First-principles data

Task: estimate the r2SCAN+U result for AgCu3O2 (I4132) (temperature: 300).
Answer: largest eigenvalue of κ_lat (r2SCAN+U, phonon BTE, T = 300 K) 1.54 W/mK, average κL at room temperature without isotope scattering (r2SCAN+U, phonon BTE) 1.57 W/mK, r2SCAN+U BTE 4ph share of heat-carrying phonon scattering at room temperature 22.7 %, mean free path at which the normalized cumulative κph reaches 0.5 at room temperature in r²SCAN+U BTE calculations 3.6 nm, κL along a at room temperature (BTE, r2SCAN+U) 1.54 W/mK and lattice thermal conductivity along the b axis at room temperature (BTE, r2SCAN+U) 1.54 W/mK

Task: estimate the r2SCAN+U result for brownmillerite La2Co2O5 (temperature: 300) (remark: without scattering by spins).
Answer: largest eigenvalue of κ_lat (r2SCAN+U, phonon BTE, T = 300 K) 2.41 W/mK, average κL at room temperature without isotope scattering (r2SCAN+U, phonon BTE) 2.11 W/mK, κL along a at room temperature (BTE, r2SCAN+U) 2.10 W/mK, lattice thermal conductivity along the b axis at room temperature (BTE, r2SCAN+U) 1.81 W/mK and r²SCAN+U Boltzmann transport lattice thermal conductivity κ_lat along [001] at room temperature 2.41 W/mK

Q: What does r2SCAN+U give for CrThAsO6 (P-31c) (temperature: 300) (remark: without scattering by spins)?
A: The largest eigenvalue of κ_lat (r2SCAN+U, phonon BTE, T = 300 K) is 10.35 W/mK, the average κL at room temperature without isotope scattering (r2SCAN+U, phonon BTE) is 10.06 W/mK, the κL along a at room temperature (BTE, r2SCAN+U) is 10.35 W/mK, the lattice thermal conductivity along the b axis at room temperature (BTE, r2SCAN+U) is 10.35 W/mK and the r²SCAN+U Boltzmann transport lattice thermal conductivity κ_lat along [001] at room temperature is 9.39 W/mK.

Q: What does r2SCAN+U give for O3-NaCoO2 (R-3m) (temperature: 300)?
A: The largest eigenvalue of κ_lat (r2SCAN+U, phonon BTE, T = 300 K) is 53.01 W/mK, the average κL at room temperature without isotope scattering (r2SCAN+U, phonon BTE) is 40.74 W/mK, the r2SCAN+U BTE 4ph share of heat-carrying phonon scattering at room temperature is 9.4 %, the mean free path at which the normalized cumulative κph reaches 0.5 at room temperature in r²SCAN+U BTE calculations is 50.8 nm, the κL along a at room temperature (BTE, r2SCAN+U) is 53.01 W/mK and the lattice thermal conductivity along the b axis at room temperature (BTE, r2SCAN+U) is 53.01 W/mK.
Experiment gives NaCoO2 (R-3m) a thermal conductivity of 37 W/(m K) (in the basal plane, 300 K).

Q: What does r2SCAN+U give for CsMnGaF7 (C2) (temperature: 300) (remark: without scattering by spins)?
A: The largest eigenvalue of κ_lat (r2SCAN+U, phonon BTE, T = 300 K) is 1.70 W/mK, the average κL at room temperature without isotope scattering (r2SCAN+U, phonon BTE) is 1.34 W/mK, the κL along a at room temperature (BTE, r2SCAN+U) is 1.65 W/mK, the lattice thermal conductivity along the b axis at room temperature (BTE, r2SCAN+U) is 0.71 W/mK and the r²SCAN+U Boltzmann transport lattice thermal conductivity κ_lat along [001] at room temperature is 1.70 W/mK.

Q: What does r2SCAN+U give for CuCo2AuO4 (P-6m2) (temperature: 300)?
A: The largest eigenvalue of κ_lat (r2SCAN+U, phonon BTE, T = 300 K) is 80.46 W/mK, the average κL at room temperature without isotope scattering (r2SCAN+U, phonon BTE) is 66.26 W/mK, the r2SCAN+U BTE 4ph share of heat-carrying phonon scattering at room temperature is 7.8 %, the mean free path at which the normalized cumulative κph reaches 0.5 at room temperature in r²SCAN+U BTE calculations is 83.5 nm, the κL along a at room temperature (BTE, r2SCAN+U) is 80.46 W/mK and the lattice thermal conductivity along the b axis at room temperature (BTE, r2SCAN+U) is 80.46 W/mK.

Task: estimate the r2SCAN+U result for Rb2Ni3SbO8 (P-1) (temperature: 300) (remark: without scattering by spins).
Answer: largest eigenvalue of κ_lat (r2SCAN+U, phonon BTE, T = 300 K) 5.33 W/mK, average κL at room temperature without isotope scattering (r2SCAN+U, phonon BTE) 4.26 W/mK, κL along a at room temperature (BTE, r2SCAN+U) 5.30 W/mK, lattice thermal conductivity along the b axis at room temperature (BTE, r2SCAN+U) 4.93 W/mK and r²SCAN+U Boltzmann transport lattice thermal conductivity κ_lat along [001] at room temperature 2.86 W/mK

Q: What does r2SCAN+U give for WBO3 (R-3c) (temperature: 300) (remark: without scattering by spins)?
A: The largest eigenvalue of κ_lat (r2SCAN+U, phonon BTE, T = 300 K) is 36.16 W/mK, the average κL at room temperature without isotope scattering (r2SCAN+U, phonon BTE) is 36.11 W/mK, the κL along a at room temperature (BTE, r2SCAN+U) is 36.16 W/mK, the lattice thermal conductivity along the b axis at room temperature (BTE, r2SCAN+U) is 36.16 W/mK and the r²SCAN+U Boltzmann transport lattice thermal conductivity κ_lat along [001] at room temperature is 33.58 W/mK.

Q: What does r2SCAN+U give for TlCoAsO4 (P21) (temperature: 300) (remark: without scattering by spins)?
A: The largest eigenvalue of κ_lat (r2SCAN+U, phonon BTE, T = 300 K) is 0.79 W/mK, the average κL at room temperature without isotope scattering (r2SCAN+U, phonon BTE) is 0.65 W/mK, the κL along a at room temperature (BTE, r2SCAN+U) is 0.53 W/mK, the lattice thermal conductivity along the b axis at room temperature (BTE, r2SCAN+U) is 0.79 W/mK and the r²SCAN+U Boltzmann transport lattice thermal conductivity κ_lat along [001] at room temperature is 0.63 W/mK.

Q: What does r2SCAN+U give for Na2AgCu3O6 (C2/m) (temperature: 300)?
A: The largest eigenvalue of κ_lat (r2SCAN+U, phonon BTE, T = 300 K) is 25.30 W/mK, the average κL at room temperature without isotope scattering (r2SCAN+U, phonon BTE) is 10.12 W/mK, the r2SCAN+U BTE 4ph share of heat-carrying phonon scattering at room temperature is 16.0 %, the mean free path at which the normalized cumulative κph reaches 0.5 at room temperature in r²SCAN+U BTE calculations is 13.8 nm, the κL along a at room temperature (BTE, r2SCAN+U) is 2.41 W/mK and the lattice thermal conductivity along the b axis at room temperature (BTE, r2SCAN+U) is 25.30 W/mK.

Task: estimate the r2SCAN+U result for MnScAsO6 (P312) (temperature: 300) (remark: without scattering by spins).
Answer: largest eigenvalue of κ_lat (r2SCAN+U, phonon BTE, T = 300 K) 20.15 W/mK, average κL at room temperature without isotope scattering (r2SCAN+U, phonon BTE) 17.59 W/mK, κL along a at room temperature (BTE, r2SCAN+U) 20.15 W/mK, lattice thermal conductivity along the b axis at room temperature (BTE, r2SCAN+U) 20.15 W/mK and r²SCAN+U Boltzmann transport lattice thermal conductivity κ_lat along [001] at room temperature 12.42 W/mK

Task: estimate the r2SCAN+U+rVV10 result for NaTi2BrCl8 (P21).
Answer: largest eigenvalue of κ_lat (r2SCAN+U, phonon BTE, T = 300 K) 0.67 W/mK

Q: What does r2SCAN+U give for Ni2Ga2Ge2O9 (P-3c1) (temperature: 300) (remark: without scattering by spins)?
A: The largest eigenvalue of κ_lat (r2SCAN+U, phonon BTE, T = 300 K) is 15.43 W/mK, the average κL at room temperature without isotope scattering (r2SCAN+U, phonon BTE) is 12.71 W/mK, the κL along a at room temperature (BTE, r2SCAN+U) is 10.94 W/mK, the lattice thermal conductivity along the b axis at room temperature (BTE, r2SCAN+U) is 10.94 W/mK and the r²SCAN+U Boltzmann transport lattice thermal conductivity κ_lat along [001] at room temperature is 15.43 W/mK.

Q: What does r2SCAN+U give for trirutile Ta2VO6 (temperature: 300, grain: 50) (remark: without scattering by spins)?
A: The largest eigenvalue of κ_lat (r2SCAN+U, phonon BTE, T = 300 K) is 10.49 W/mK, the average κL at room temperature without isotope scattering (r2SCAN+U, phonon BTE) is 10.06 W/mK, the κL along a at room temperature (BTE, r2SCAN+U) is 10.49 W/mK, the lattice thermal conductivity along the b axis at room temperature (BTE, r2SCAN+U) is 10.49 W/mK and the r²SCAN+U Boltzmann transport lattice thermal conductivity κ_lat along [001] at room temperature is 9.16 W/mK.

Q: What does r2SCAN+U give for V3B7O13I (F-43c) (temperature: 300) (remark: without scattering by spins)?
A: The largest eigenvalue of κ_lat (r2SCAN+U, phonon BTE, T = 300 K) is 3.29 W/mK, the average κL at room temperature without isotope scattering (r2SCAN+U, phonon BTE) is 3.39 W/mK, the κL along a at room temperature (BTE, r2SCAN+U) is 3.29 W/mK, the lattice thermal conductivity along the b axis at room temperature (BTE, r2SCAN+U) is 3.29 W/mK and the r²SCAN+U Boltzmann transport lattice thermal conductivity κ_lat along [001] at room temperature is 3.29 W/mK.

Q: What does r2SCAN+U give for Mg4VO5 (I4/mmm) (temperature: 300) (remark: without scattering by spins)?
A: The largest eigenvalue of κ_lat (r2SCAN+U, phonon BTE, T = 300 K) is 35.91 W/mK, the average κL at room temperature without isotope scattering (r2SCAN+U, phonon BTE) is 33.50 W/mK, the κL along a at room temperature (BTE, r2SCAN+U) is 35.91 W/mK, the lattice thermal conductivity along the b axis at room temperature (BTE, r2SCAN+U) is 35.91 W/mK and the r²SCAN+U Boltzmann transport lattice thermal conductivity κ_lat along [001] at room temperature is 23.38 W/mK.

Q: What does r2SCAN+U give for Fe2Al2As2O9 (Pbam) (temperature: 300) (remark: without scattering by spins)?
A: The largest eigenvalue of κ_lat (r2SCAN+U, phonon BTE, T = 300 K) is 11.85 W/mK, the average κL at room temperature without isotope scattering (r2SCAN+U, phonon BTE) is 9.20 W/mK, the κL along a at room temperature (BTE, r2SCAN+U) is 6.01 W/mK, the lattice thermal conductivity along the b axis at room temperature (BTE, r2SCAN+U) is 9.62 W/mK and the r²SCAN+U Boltzmann transport lattice thermal conductivity κ_lat along [001] at room temperature is 11.85 W/mK.

Task: estimate the r2SCAN+U result for molybdenum(III) oxide (Mo2O3) (R-3c) (temperature: 300) (remark: without scattering by spins).
Answer: largest eigenvalue of κ_lat (r2SCAN+U, phonon BTE, T = 300 K) 41.03 W/mK, average κL at room temperature without isotope scattering (r2SCAN+U, phonon BTE) 31.39 W/mK, κL along a at room temperature (BTE, r2SCAN+U) 24.45 W/mK, lattice thermal conductivity along the b axis at room temperature (BTE, r2SCAN+U) 24.45 W/mK and r²SCAN+U Boltzmann transport lattice thermal conductivity κ_lat along [001] at room temperature 41.03 W/mK

Q: What does r2SCAN+U give for Co2Mn5O8 (P21) (temperature: 300) (remark: without scattering by spins)?
A: The largest eigenvalue of κ_lat (r2SCAN+U, phonon BTE, T = 300 K) is 3.01 W/mK, the average κL at room temperature without isotope scattering (r2SCAN+U, phonon BTE) is 2.50 W/mK, the κL along a at room temperature (BTE, r2SCAN+U) is 2.29 W/mK, the lattice thermal conductivity along the b axis at room temperature (BTE, r2SCAN+U) is 3.01 W/mK and the r²SCAN+U Boltzmann transport lattice thermal conductivity κ_lat along [001] at room temperature is 2.27 W/mK.

Q: What does r2SCAN+U give for ZnCoCr4O8 (F-43m) (temperature: 300) (remark: without scattering by spins)?
A: The largest eigenvalue of κ_lat (r2SCAN+U, phonon BTE, T = 300 K) is 46.88 W/mK, the average κL at room temperature without isotope scattering (r2SCAN+U, phonon BTE) is 48.19 W/mK, the κL along a at room temperature (BTE, r2SCAN+U) is 46.88 W/mK, the lattice thermal conductivity along the b axis at room temperature (BTE, r2SCAN+U) is 46.88 W/mK and the r²SCAN+U Boltzmann transport lattice thermal conductivity κ_lat along [001] at room temperature is 46.88 W/mK.

Task: estimate the r2SCAN+U result for PbCoSiO4 (P63) (temperature: 300) (remark: without scattering by spins).
Answer: largest eigenvalue of κ_lat (r2SCAN+U, phonon BTE, T = 300 K) 1.13 W/mK, average κL at room temperature without isotope scattering (r2SCAN+U, phonon BTE) 1.10 W/mK, κL along a at room temperature (BTE, r2SCAN+U) 1.13 W/mK, lattice thermal conductivity along the b axis at room temperature (BTE, r2SCAN+U) 1.13 W/mK and r²SCAN+U Boltzmann transport lattice thermal conductivity κ_lat along [001] at room temperature 1.02 W/mK

Task: estimate the r2SCAN+U result for CdV4O9 (P4/n) (temperature: 300) (remark: without scattering by spins).
Answer: largest eigenvalue of κ_lat (r2SCAN+U, phonon BTE, T = 300 K) 5.48 W/mK, average κL at room temperature without isotope scattering (r2SCAN+U, phonon BTE) 4.73 W/mK, κL along a at room temperature (BTE, r2SCAN+U) 5.48 W/mK, lattice thermal conductivity along the b axis at room temperature (BTE, r2SCAN+U) 5.48 W/mK and r²SCAN+U Boltzmann transport lattice thermal conductivity κ_lat along [001] at room temperature 3.10 W/mK

Task: estimate the r2SCAN+U result for CuAuAl2O4 (P-6m2) (temperature: 300).
Answer: largest eigenvalue of κ_lat (r2SCAN+U, phonon BTE, T = 300 K) 39.50 W/mK, average κL at room temperature without isotope scattering (r2SCAN+U, phonon BTE) 35.20 W/mK, r2SCAN+U BTE 4ph share of heat-carrying phonon scattering at room temperature 8.4 %, mean free path at which the normalized cumulative κph reaches 0.5 at room temperature in r²SCAN+U BTE calculations 41.4 nm, κL along a at room temperature (BTE, r2SCAN+U) 39.50 W/mK and lattice thermal conductivity along the b axis at room temperature (BTE, r2SCAN+U) 39.50 W/mK

Q: What does r2SCAN+U give for Fe3Ge2O8 (C2/m) (temperature: 300) (remark: without scattering by spins)?
A: The largest eigenvalue of κ_lat (r2SCAN+U, phonon BTE, T = 300 K) is 15.61 W/mK, the average κL at room temperature without isotope scattering (r2SCAN+U, phonon BTE) is 8.33 W/mK, the κL along a at room temperature (BTE, r2SCAN+U) is 4.48 W/mK, the lattice thermal conductivity along the b axis at room temperature (BTE, r2SCAN+U) is 15.61 W/mK and the r²SCAN+U Boltzmann transport lattice thermal conductivity κ_lat along [001] at room temperature is 4.60 W/mK.